Computed values

* Ni4La3Si4 (#71), compare: mixture: GGA-PBEsol volume in PBEsol 17.92 Å³ per atom, formation energy in PBEsol -0.774 eV per atom
* Ga2Ca5As6 (#55): HSE calculated least direct gap 0.71 eV, calculated band gap with spin-orbit coupling 0.69 eV
* TiGeO3 (#148), (0001) slab, against: CdTe: band alignment (HSE06, as a correction to r2SCAN) barrier for electrons from CdTe by HSE06 0.53 eV, barrier for holes from CdTe by HSE06 0.01 eV, limiting barrier from CdTe by HSE06 0.01 eV
* SnLa4O8 (#12): r2SCAN+U+rVV10 energy of formation -3.30 eV per atom
* cubic double perovskite strontium aluminum tantalate: the study of doping limits (r2SCAN, against HSE06's band edges) n-type doping limit below the conduction-band bottom 0.64 eV, p-type doping limit above the valence-band top 0.87 eV, lower doping limit 0.64 eV
* aluminum tantalate (#12): r2SCAN+rVV10 volume 11.7 Å³ per atom [observed: volume 11.73 Å³/atom (diffraction)]
* CsYCdSe3 (Cmcm): QSGW with the vertex band gap by QSGW with the vertex 3.98 eV, least direct gap by QSGW with the vertex 3.98 eV [observed: optical gap 2.54 eV (for light along the 11.1 Å axis, at an unstated temperature, by optical absorption, on a single crystal)]
* Ag2CdGeS4 (Pmn21), neutral S vacancy, S-rich: HSE defect formation energy 1.93 eV
* ZnKSb (#194): r2SCAN+rVV10 calculated least direct gap 1.08 eV
* Ga4Ru3Mn2 (#164), (11-20) slab: r²SCAN surface energy 1.51 J/m²
* Bi3InO6 (Cmc21): HSE calculated band gap 3.14 eV
* Mg2La2Sb3 (#12): r2SCAN+rVV10 bulk modulus 52 GPa
* AlB2-type scandium diboride, (10-11) slab: r²SCAN (remark: on (10−11), C next to Sc, H to B and Sc) barrier to splitting adsorbed CH4 in r2SCAN 0.76 eV, barrier to splitting gaseous CH4 in r2SCAN 0.607 eV, energy of CH4's fragments side by side in r2SCAN -0.04 eV, transition-state energy for splitting CH4 in r2SCAN 0.61 eV
* Bi4GeSe7 (P-3m1), interstitial Cu: a hydrogen-like model (on r2SCAN+rVV10's band mass) (remark: a hydrogen-like estimate) defect's donor level, below the conduction-band bottom 0.00 eV, defect's deepest level, from the nearer band edge 0.00 eV
* BiKTe2 (#166): HSE calculated band gap 1.60 eV
* SnSi2O6 (#15), (110) slab: HSE06, as a correction to r2SCAN+rVV10 (remark: about 1.2 eV more on a face of like energy) ionisation energy by HSE06 8.57 eV, electron affinity by HSE06 at the most stable face 3.27 eV
* ZnNiZr4 (#97), (312) slab, ISPIN = 1: r²SCAN surface energy 1.75 J/m²
* Sc5SbTe4 (#87): r2SCAN+rVV10 energy of formation -1.28 eV per atom
* C54 titanium digermanide, (111) slab, slab: large: the study of adsorption in BEEF-vdW (on RPBE's structures) spread of the adsorption energy of O over BEEF-vdW's ensemble 0.60 eV
* ZrLu2O5 (#15), neutral oxygen vacancy (VO), O-rich limit: r²SCAN defect formation energy 7.08 eV
* Mn2FeB2 (Cmmm): r²SCAN largest atomic moment 2.57 μB, magnetisation 1.72 T, size of the spin polarisation at Fermi level 5 %, lead of parallel spins over the best other order 31 meV per magnetic atom
* Ni4Ta3 (#139), (001) slab: r²SCAN (remark: on the second side of (001), C next to Ni, H to Ni and Ta) energy of CH4's fragments side by side in r2SCAN -0.33 eV
* RhTe2 (Pa-3): GGA-PBEsol density 8.96 g/cm³, energy above competing phases 7 meV/atom, states at Fermi level 0.67 per eV per atom [observed: density 8.89 g/cm³ (pyrite, polycrystal, X-ray density from lattice parameter)]
* SiAs4Se8 (#81): r2SCAN+rVV10 density 4.43 g/cm³, energy above competing phases 40 meV/atom, cohesive energy 3.16 eV/atom
* Al4GaSb5 (#44): r2SCAN+rVV10 density 4.50 g/cm³, energy above competing phases 1 meV/atom, cohesive energy 3.43 eV/atom
* Ga3ScN4 (#8): r²SCAN calculated band gap 2.58 eV
* LaRbO2 (#166), (10-14) slab: r²SCAN ionization potential 3.48 eV
* Ti7ZrRa8O24 (#107): r²SCAN volume 14.0 Å³ per atom
* Ag8Zn16InGa7S32 (I-42m): r2SCANh calculated band gap 2.64 eV
* wurtzite-stannite copper cadmium germanium sulfide (#31): r2SCAN+rVV10 calculated least direct gap 0.83 eV [observed: band gap 2.05 eV (orthorhombic)]
* Ba3SnO5 (I4/mcm): a learned potential, harmonic, on a structure that the potential relaxed and DFT didn't lowest optical phonon at Γ (negative if imaginary) by a learned potential -88 cm⁻¹, highest phonon at Γ without the LO shift by a learned potential 718 cm⁻¹, lowest phonon among the waves that double the cell (negative if imaginary) by a learned potential -122 cm⁻¹, most imaginary phonon (negative, or 0 if there is none) by a learned potential -122 cm⁻¹, top of the phonon spectrum by a learned potential 744 cm⁻¹
* Pb2K2Te3 (#62): r2SCAN+rVV10 bulk modulus 19 GPa